Computed values

When HfTiGe₂ [No. 51] (+2% (001) biaxial strain) is calculated with PBEsol, the a-axis lattice constant is 7.730 angstrom, the lattice constant b is 3.870 angstrom, the lattice parameter c is 4.582 angstrom, the volumetric mass density is 9.005 g/cm^3, the mean nearest-neighbour distance is 2.735 angstrom and the smallest first-neighbour distance of hafnium is 2.735 angstrom. When SnMoS₄ [No. 156] (pressure: 4 GPa) is calculated with rev-vdW-DF2, the a-axis lattice constant is 3.423 angstrom, the lattice parameter c is 11.12 angstrom, the volumetric mass density is 5.047 g/cm^3, the mean nearest-neighbour distance is 2.482 angstrom, the smallest first-neighbour distance of tin is 2.515 angstrom and the distance from tin to the furthest atom in its first coordination sphere is 2.520 angstrom. We ran PBE on Cr₆Co₁₆Si₇ [No. 139] and found that its a-axis lattice constant is 7.780 angstrom and its lattice parameter c is 10.99 angstrom. When Ni₃Sn₂Bi₂ [No. 8] (-2% axial strain in the [100] direction) is calculated with PBE, the a-axis lattice constant is 12.44 angstrom, the lattice constant b is 4.176 angstrom, the lattice parameter c is 5.499 angstrom, the volumetric mass density is 9.981 g/cm^3, the mean nearest-neighbour distance is 2.640 angstrom and the smallest first-neighbour distance of nickel is 2.545 angstrom. When Ca₂TaSnO₆ [No. 123] (pressure: 10 GPa) is calculated with LDA, the a-axis lattice constant is 5.544 angstrom, the lattice parameter c is 3.911 angstrom, the volumetric mass density is 6.572 g/cm^3, the mean nearest-neighbour distance is 2.119 angstrom, the smallest first-neighbour distance of tantalum is 1.956 angstrom and the distance from tantalum to the furthest atom in its first coordination sphere is 1.957 angstrom. When Ag2CuSn [Pmm2] (+2% biaxial strain in the (010) plane) is calculated with PBE, the a-axis lattice constant is 4.812 angstrom, the lattice constant b is 5.871 angstrom, the lattice parameter c is 5.175 angstrom, the volumetric mass density is 9.040 g/cm^3, the mean nearest-neighbour distance is 2.890 angstrom and the smallest first-neighbour distance of silver is 2.873 angstrom. We ran r2SCAN on WMo3N4 [C2/m] and found that its a-axis lattice constant is 12.39 angstrom, its lattice constant b is 2.848 angstrom, its lattice parameter c is 4.943 angstrom, its volumetric mass density is 10.95 g/cm^3, its mean nearest-neighbour distance is 2.157 angstrom and its β angle of the conventional unit cell is 113.3 deg. We ran PBEsol on Sc₃RuIr₂P₃ [No. 38] (+1% (010) biaxial strain) and found that its a-axis lattice constant is 3.833 angstrom, its lattice constant b is 10.92 angstrom, its lattice parameter c is 6.418 angstrom, its volumetric mass density is 8.817 g/cm^3, its mean nearest-neighbour distance is 2.509 angstrom and its smallest first-neighbour distance of phosphorus is 2.433 angstrom. When Mo₂As₂O [No. 166] (+3% axial strain in the [0001] direction) is calculated with r2SCAN, the a-axis lattice constant is 4.239 angstrom, the lattice parameter c is 19.77 angstrom, the volumetric mass density is 5.794 g/cm^3, the mean nearest-neighbour distance is 2.115 angstrom and the ⟨ε_⊥⟩ is -0.191 %. We ran rev-vdW-DF2 on TiSiTe₂ [No. 25] (pressure: 4.5 GPa) and found that its a-axis lattice constant is 3.680 angstrom, its lattice constant b is 3.685 angstrom, its lattice parameter c is 6.698 angstrom, its volumetric mass density is 6.054 g/cm^3, its mean nearest-neighbour distance is 2.676 angstrom and its smallest first-neighbour distance of tellurium is 2.664 angstrom. When Pb₅C₄Ge [No. 160] (pressure: 0.5 GPa) is calculated with PBEsol, the a-axis lattice constant is 3.817 angstrom, the lattice parameter c is 48.97 angstrom, the volumetric mass density is 9.326 g/cm^3, the mean nearest-neighbour distance is 2.327 angstrom, the smallest first-neighbour distance of lead is 2.255 angstrom and the distance from lead to the furthest atom in its first coordination sphere is 2.330 angstrom. When BaSr₂Ti₃O₉ [No. 123] (+0.8% (001) biaxial strain) is calculated with r2SCAN, the a-axis lattice constant is 3.973 angstrom, the lattice parameter c is 11.77 angstrom, the volumetric mass density is 5.365 g/cm^3, the mean nearest-neighbour distance is 2.128 angstrom, the smallest first-neighbour distance of oxygen is 1.933 angstrom and the distance from oxygen to the furthest atom in its first coordination sphere is 2.009 angstrom. We ran r2SCAN on W₂CoPt [No. 25] and found that its a-axis lattice constant is 2.700 angstrom, its lattice constant b is 4.371 angstrom, its lattice parameter c is 4.816 angstrom, its volumetric mass density is 18.16 g/cm^3 and its mean nearest-neighbour distance is 2.684 angstrom. We ran r2SCAN on Mo₂Ru₂CN₃ [No. 156] and found that its a-axis lattice constant is 2.905 angstrom, its lattice parameter c is 11.40 angstrom, its volumetric mass density is 8.932 g/cm^3, its mean nearest-neighbour distance is 2.044 angstrom, its smallest first-neighbour distance of carbon is 2.044 angstrom and its distance from carbon to the furthest atom in its first coordination sphere is 2.282 angstrom. When Sn2PtS4Se2 [P3m1] (at 2 GPa) is calculated with PBE+D3(BJ), the a-axis lattice constant is 3.684 angstrom, the lattice parameter c is 15.75 angstrom, the volumetric mass density is 6.445 g/cm^3, the mean nearest-neighbour distance is 2.547 angstrom, the smallest first-neighbour distance of tin is 2.573 angstrom and the distance from tin to the furthest atom in its first coordination sphere is 2.671 angstrom. When GaAl2B2N5 [Cm] (-2% uniaxial strain along [001]) is calculated with PBEsol, the a-axis lattice constant is 15.03 angstrom, the lattice constant b is 2.892 angstrom, the lattice parameter c is 4.100 angstrom, the volumetric mass density is 4.172 g/cm^3, the mean nearest-neighbour distance is 1.683 angstrom and the smallest first-neighbour distance of nitrogen is 1.562 angstrom. We ran r2SCAN on α-PbO₂ [No. 60] and found that its a-axis lattice constant is 5.057 angstrom, its lattice constant b is 5.956 angstrom, its lattice parameter c is 5.488 angstrom, its volumetric mass density is 9.612 g/cm^3 and its mean nearest-neighbour distance is 2.140 angstrom. In experiments on PbO2 (Pbcn), a = 4.947, b = 5.951, c = 5.497 Å (diffraction, on the paper's own axes) and the density is 9.67 g/cm³ (α). We ran PBEsol on 3C-SiC [No. 216] (-0.5% (111) biaxial strain) and found that its a-axis lattice constant is 4.346 angstrom, its volumetric mass density is 3.244 g/cm^3, its mean nearest-neighbour distance is 1.880 angstrom, its smallest first-neighbour distance of carbon is 1.880 angstrom, its distance from carbon to the furthest atom in its first coordination sphere is 1.886 angstrom and its ε_zz (z normal to the (111) plane) is 0.108 %. Measurements on unstrained SiC (fcc, F-43m) find a = 4.35 Å. Measurements on unstrained SiC (β, face-centered cubic, F-43m) find a density of 3.22 g/cm³ (X-ray density). We ran r2SCAN on HfTi₂TaSi₈ [No. 6] (pressure: 2 GPa) and found that its a-axis lattice constant is 7.110 angstrom, its lattice constant b is 3.584 angstrom, its lattice parameter c is 7.125 angstrom, its volumetric mass density is 6.420 g/cm^3, its mean nearest-neighbour distance is 2.501 angstrom and its smallest first-neighbour distance of tantalum is 2.614 angstrom. We ran PBE on ZrTiNbN₃ [No. 107] and found that its a-axis lattice constant is 3.137 angstrom, its lattice parameter c is 13.33 angstrom, its volumetric mass density is 6.936 g/cm^3, its mean nearest-neighbour distance is 2.149 angstrom, its smallest first-neighbour distance of niobium is 2.136 angstrom and its distance from niobium to the furthest atom in its first coordination sphere is 2.356 angstrom. When Mg₂Cd₄S₃Se₃ [No. 156] (pressure: 8 GPa) is calculated with r2SCAN, the a-axis lattice constant is 4.048 angstrom, the lattice parameter c is 19.82 angstrom, the volumetric mass density is 4.907 g/cm^3, the mean nearest-neighbour distance is 2.452 angstrom, the smallest first-neighbour distance of sulfur is 2.354 angstrom and the distance from sulfur to the furthest atom in its first coordination sphere is 2.469 angstrom. We ran PBEsol on Y₂TaNbO₈ [No. 5] (-2.25% (100) biaxial strain) and found that its a-axis lattice constant is 6.939 angstrom, its lattice constant b is 10.65 angstrom, its lattice parameter c is 4.933 angstrom, its volumetric mass density is 6.844 g/cm^3, its mean nearest-neighbour distance is 1.956 angstrom and its smallest first-neighbour distance of oxygen is 1.845 angstrom. When V₂AlO₄ [No. 141] (-1% (001) biaxial strain) is calculated with PBE, the a-axis lattice constant is 5.789 angstrom, the lattice parameter c is 8.397 angstrom, the volumetric mass density is 4.553 g/cm^3, the mean nearest-neighbour distance is 1.860 angstrom, the smallest first-neighbour distance of oxygen is 1.782 angstrom and the distance from oxygen to the furthest atom in its first coordination sphere is 1.782 angstrom. We ran PBE on Sr3SiSe [P3m1] (at 1 GPa) and found that its a-axis lattice constant is 4.929 angstrom, its lattice parameter c is 7.995 angstrom, its volumetric mass density is 3.652 g/cm^3, its mean nearest-neighbour distance is 3.112 angstrom, its smallest first-neighbour distance of strontium is 2.923 angstrom and its distance from strontium to the furthest atom in its first coordination sphere is 3.836 angstrom. We ran PBE on Co₃Ni₅Si₈ [No. 6] (-2% axial strain in the [001] direction) and found that its a-axis lattice constant is 5.176 angstrom, its lattice constant b is 3.267 angstrom, its lattice parameter c is 11.36 angstrom, its volumetric mass density is 6.008 g/cm^3, its mean nearest-neighbour distance is 2.277 angstrom and its smallest first-neighbour distance of cobalt is 2.251 angstrom. When SrYIr₄C₄ [No. 22] is calculated with PBEsol, the a-axis lattice constant is 6.376 angstrom, the lattice constant b is 9.314 angstrom, the lattice parameter c is 9.432 angstrom, the volumetric mass density is 11.78 g/cm^3 and the mean nearest-neighbour distance is 2.158 angstrom. When Ba3HfZr2O9 [Cmmm] (-0.5% biaxial strain in the (001) plane) is calculated with PBE, the a-axis lattice constant is 5.944 angstrom, the lattice constant b is 17.83 angstrom, the lattice parameter c is 4.236 angstrom, the volumetric mass density is 6.782 g/cm^3, the mean nearest-neighbour distance is 2.274 angstrom and the smallest first-neighbour distance of oxygen is 2.088 angstrom. When Hf₃Zr₂S₃Se₇ [No. 156] (-1.5% (0001) biaxial strain) is calculated with r²SCAN+D3(BJ), the a-axis lattice constant is 3.672 angstrom, the lattice parameter c is 30.68 angstrom, the volumetric mass density is 6.337 g/cm^3, the mean nearest-neighbour distance is 2.622 angstrom, the smallest first-neighbour distance of hafnium is 2.537 angstrom and the distance from hafnium to the furthest atom in its first coordination sphere is 2.663 angstrom. When ZrRuSi [No. 189] (-2% (0001) biaxial strain) is calculated with PBE, the a-axis lattice constant is 6.568 angstrom, the lattice parameter c is 3.790 angstrom, the volumetric mass density is 7.755 g/cm^3, the mean nearest-neighbour distance is 2.577 angstrom, the smallest first-neighbour distance of ruthenium is 2.483 angstrom and the distance from ruthenium to the furthest atom in its first coordination sphere is 3.058 angstrom. When unstrained ZrRuSi (P-62m) is measured, a = 6.684, c = 3.672 Å (diffraction). We ran PBEsol on Al2InGaO6 [P-6m2] (at 6 GPa) and found that its a-axis lattice constant is 3.225 angstrom, its lattice parameter c is 11.74 angstrom, its volumetric mass density is 5.256 g/cm^3, its mean nearest-neighbour distance is 1.956 angstrom and its ⟨d⟩ from the Al site to its 6 NNs is 2.050 angstrom. When BaCrSb2 [I4/mmm] (-1.6% uniaxial strain along [001]) is calculated with PBEsol, the a-axis lattice constant is 4.348 angstrom, the lattice parameter c is 24.24 angstrom, the volumetric mass density is 6.273 g/cm^3, the mean nearest-neighbour distance is 2.987 angstrom, the smallest first-neighbour distance of antimony is 2.692 angstrom and the distance from antimony to the furthest atom in its first coordination sphere is 3.075 angstrom. We ran PBEsol on BaNiF₄ [No. 36] (-1.5% axial strain in the [100] direction) and found that its a-axis lattice constant is 4.074 angstrom, its lattice constant b is 14.41 angstrom, its lattice parameter c is 5.819 angstrom, its volumetric mass density is 5.287 g/cm^3, its mean nearest-neighbour distance is 2.078 angstrom and its smallest first-neighbour distance of barium is 2.595 angstrom. In the lab, BaNiF4 (Cmc21) shows a = 4.14 Å (on the paper's own axes).